At the PBEsol level, 2H-ScCuO2 (P63/mmc) (-2.4% biaxial strain in the (10-10) plane) shows a calculated direct band gap of 2.356 eV. In experiments on unstrained ScCuO2 (3-layer polytype, R-3m), the optical gap is 3.88 eV (powder, UV-vis absorption spectra).